Computed values

Formula  Symmetry  Case  Method  Remark  Result  observed
WMoS$_2$Se$_2$  P$\bar{6}$m2, no. 187  Bi$_{S}$, 1 of 8 replaced  PBE+D3(BJ)  -  lattice constant a 3.232 Å; lattice constant c 12.69 Å; mean distance from the doped site to its 3 nearest neighbours 2.854 Å; change in volume per atom 3.371 %  -
Li$_4$Mg$_2$AuGa  R3m, no. 160  (11$\bar{2}$0) surface, 4.6-Å-thick slab  PBE  -  mean distance to the nearest neighbour 2.715 Å; distance between the film's outermost nuclei 2.937 Å; shortest distance between two atoms 2.592 Å  -
HfNbO4(100)  #119  4.0 Å thick layer  PBEsol  -  density of states within about 0.2 eV of the Fermi level 0.414 states/eV per atom  -
Sr$_6$GaN$_5$  P6$_3$/mcm, no. 193  Ga$_{i}$ (q = 0), supercell size: 24 atoms  PBEsol  doubtful  net spin moment of the cell 0.498 μB; largest spin moment on one atom 0.057 μB  -
silver selenide  Cmcm, no. 63  -  HSE06@PBE  doubtful: the step to a band edge, which was taken from another method's bands, may not hold here  calculated smallest direct gap 1.162 eV  Ag2Se (P212121): band gap = 0.07 eV (approximate)
ferroelectric lithium niobate  -  (11$\bar{2}$0) surface, 10.4-Å-thick slab  PBEsol  -  ionization potential 6.71 eV  -
Ge$_3$Si  P3m1, no. 156  Sb$_{Ge}$ (site 6 of 9), 1 of 27 replaced  SevenNet-0 (machine-learned potential)  -  substitution energy 0.34 eV  -
YCo5  P6/mmm  -  MACE-MPA-0 (machine-learned potential)  -  volume 13.8 Å³ per atom  volume = 14.02 Å³/atom (diffraction)
Al$_2$Ga$_2$AsPSb$_2$  Pm, no. 6  V$_{Al}$ (q = 0) (next to 1 As and 3 Sb), supercell size: 32 atoms  PBEsol  doubtful  net spin moment of the cell 0.140 μB; largest spin moment on one atom 0.023 μB  -
PdNiGe$_2$  P2$_1$/m, no. 11  -  PBE  -  volume 15.2 Å³ per atom  -
ScInN$_2$  P3m1, no. 156  -  PBEsol  -  hole mass (harmonic mean over directions) 0.568 m_e; shear modulus (Hill average) 37.59 GPa; Young's modulus (Hill average) 101.5 GPa; elastic constant C11 227.3 GPa; elastic constant C12 136.9 GPa; elastic constant C13 114.9 GPa  -
InBPAs  P3m1, no. 156  -  vdW-DF-C09  doubtful: it includes the strain energy of another functional's geometry  formation energy 0.15 eV per atom  -
InAuSb$_2$  P3m1, no. 156  Ga$_{Au}$, 1 of 9 replaced  PBEsol  -  substitution energy -0.57 eV  -
CsRbO$_6$Cl$_2$  R3m, no. 160  -  LDA  -  mean electron effective mass 1.69 electron masses  -
Heusler MnCo$_2$Sb  -  -  r2SCAN+rVV10  -  calculated band gap 0.00 eV  -
nickel monosilicide  Pmmn, no. 59  (010) surface, 16.3-Å-thick slab  MACE-MPA-0 (machine-learned potential)  doubtful  surface energy 1.66 J/m²  -
MoAl$_5$  P6$_3$22, no. 182  (10$\bar{1}$0) surface, 12.7-Å-thick slab  PBEsol  -  work function 4.09 eV  -
orthorhombic zinc germanium nitride  -  (100) surface, 8.2-Å-thick slab  HSE06@PBE  -  calculated band gap 2.34 eV  bulk ZnGeN2 (orthorhombic, Pna21): band gap = 3.3 eV (direct)
Pb2SSe  P4/mmm  (110) surface, 6.0 Å film  LDA  doubtful: it includes the strain energy of another functional's geometry  surface energy 0.25 J/m²  -
LiSb  P4/mmm  neutral Sb vacancy, 32-atom cell  r²SCAN  doubtful  density of states within about 0.4 eV of the Fermi level 0.282 states/eV per atom  -
rhombohedral antimony telluride  R$\bar{3}$m, no. 166  Se$_{Te}$ (3-fold site), 1 of 21 replaced  LDA  -  substitution energy -0.07 eV  -
ZnMnS$_2$  P3m1, no. 156  -  PBE  -  lattice constant a 3.909 Å; lattice constant c 12.83 Å  -
Cd$_6$S$_3$TeSe$_2$  P31m, no. 157  -  Stillinger-Weber (force field)  -  volume 27.2 Å³ per atom  -
Pb$_3$S$_2$Se  P$\bar{3}$m1, no. 164  Bi$_{Se}$, 1 of 4 replaced  LDA  -  lattice constant a 4.183 Å; mean distance from the doped site to its 6 nearest neighbours 3.073 Å  -